Computed values

formula & space group & case & method & volume [Å^3/atom] & lab value \\
\hline
PbS & P6̄2m, No. 189 & - & PBE & 49.2 & PbS (Fm-3m): volume 26.06 Å³/atom (250 K, diffraction) \\
Y₂Te₃ & R3̄m, No. 166 & nonmagnetic calculation & r²SCAN+rVV10 & 34.6 & - \\